First-principles data

compound; symmetry; system; method; remark; result; experiment
BaPtAs₂(010) surface; #63; -; r2SCAN+rVV10; -; vacuum work function 4.57 eV; -
Sc₂O₂S; #194; -; r2SCAN+rVV10; -; "modulus of rigidity 77 GPa; elastic modulus (E) 198 GPa"; -
BaYTl2; P4/mmm; -; r²SCAN; -; net spin moment 0.00 μ_B/atom; -
NH₄CaCl₃; #26; -; HSE; -; calculated smallest direct band-gap energy Eg,dir 6.44 eV; -
GaAsSe(001) surface; #62; -; r2SCAN+rVV10; -; IP 5.46 eV; -
Mg3ZnS4; Pmn21; -; the RPA on formation and cohesion (on r2SCAN's orbitals); -; "formation energy E_f at the RPA level -1.541 eV/atom; RPA cohesive energy 3.56 eV/atom"; -
wurtzite BP; #186; -; r2SCAN+rVV10; -; bulk modulus 172 GPa; BP (zinc blende, F-43m): bulk modulus 173 GPa (elastic measurements)
MnSn₄; #139; without spin polarization; r2SCAN+rVV10; -; atomic volume 22.9 A^3/atom; -
Mn₇Fe; #225; -; the RPA on formation and cohesion (on r2SCAN's orbitals); from α-Mn; formation energy E_f at the RPA level 0.057 eV/atom; -
Sc₄HfN₄; #87; -; r²SCAN; -; formation energy from the elements -1.90 eV/atom; -
Tb₂Dy₃S₆; #12; -; r²SCAN; 4f levels left out; calculated VBM–CBM gap 0.00 eV; -
KSmO₂; #166; -; r²SCAN; -; "modulus of rigidity 49 GPa; elastic modulus (E) 123 GPa"; -
KAlTe₂; #140; -; diffusion Monte Carlo on cohesion (with LDA's fixed nodes, against r2SCAN+rVV10); -; cohesive energy correction ΔE_coh from diffusion quantum Monte Carlo -0.06 eV/atom; -
LiSbSe₂; #166; -; HSE; -; calculated VBM–CBM gap 1.07 eV; -
Sc₅GeS₄; #87; -; r²SCAN; -; "critical strain at the ideal tensile strength 16 %; ideal strength under tension parallel to c 14.2 GPa"; -
V3Te4; C2/m; -; r²SCAN; -; formation energy from the elements -0.59 eV/atom; -